Simulation summary

We ran r²SCAN on a (110) slab of HfPd8 intermetallic [I4/mmm] and found that its adsorption energy of whole H2S in r2SCAN is -0.81 eV.
When calcium molybdenum oxide (CaMoO3) [Pnma] is calculated with r2SCAN+U, with HSE06's ε∞, the highest vibration at Γ, with the longitudinal shift is 744 cm⁻¹.
When BaZnIn intermetallic [C2/m] is calculated with r2SCAN+rVV10, the shear modulus is 16 GPa and the Young's modulus is 41 GPa.
When a (0001) slab of PrTh intermetallic [R-3m] is calculated with r²SCAN, the surface energy is 0.72 J/m2.
We ran r2SCANh on magnesium indium telluride (MgIn2Te4) [I-4] and found that its net moment is 0.00 μB/atom.
When a (210) slab of hafnium rhodium boride (HfRh3B) [Pm-3m] is calculated with r2SCAN+rVV10, the work function is 4.22 eV.
We ran r²SCAN on Y15FeO16(O2)8 [Cm] and found that its volume is 12.7 Å³/atom.
When zirconium titanium carbide (ZrTiC) [Imma] (rich: C) is calculated with r²SCAN, the surface energy of the lowest termination of the easiest face at the C-rich limit is 1.90 J/m² and the work function of the lowest termination of the easiest face at the C-rich limit is 3.60 eV.
We ran r2SCAN, against HSE06's band edges on nitrogen on the sulfur site in magnesium zinc sulfide (Mg2ZnS3) [Cc] and found that its defect's donor level, below the conduction-band bottom is 3.51 eV, its defect's acceptor level, above the valence-band top is 1.00 eV and its defect's deepest level, from the nearer band edge is 1.00 eV.
When rubidium zinc oxide (Rb2ZnO2) [Ibam] is calculated with r2SCAN+rVV10, the net moment is 0.00 μB/atom.
When the (20-21) surface of Ti3C2As [P63/mmc] is calculated with r²SCAN, the surface energy is 1.87 J/m2.
We ran HSE06 on alpha-NaFeO2-type KBiS2 and found that its theoretical band gap is 2.14 eV. Measurements on KBiS2 (R-3m) find an optical gap of 1.55 eV (at room temperature, by diffuse reflectance, on a powder).
We ran r²SCAN on ScNbSi [Pnma] and found that its mean surface energy of the equilibrium shape is 1.774 J/m², its share of the equilibrium shape on its main form of face is 26 %, its flatness of the equilibrium shape is 1.11, its elongation of the equilibrium shape is 1.01, its sphericity of the equilibrium shape is 0.95 and its formation energy of a 5 nm particle is -0.382 eV per atom.
We ran r²SCAN on a (3-12) slab of magnesium mercury osmium sulfide (Mg8Hg3OsS12) [P1] (remark: may be polar) and found that its surface energy is 0.50 J/m2.
When nickel oxide (NiO) [Fm-3m] is calculated with r²SCAN, the density is 6.88 g/cm³, the energy above competing phases is -60 meV/atom and the cohesive energy is 4.91 eV/atom. Measurements on it find a density of 6.809 g/cm³ (bunsenite, X-ray) and a cohesive energy of 4.7237 eV per atom (cubic, 0 K).
When ZnSnSbAs [Cc] is calculated with HSE06 with spin-orbit coupling where it matters, at 300 K, the density-of-states mass of the holes in HSE06 is 0.22 mₑ.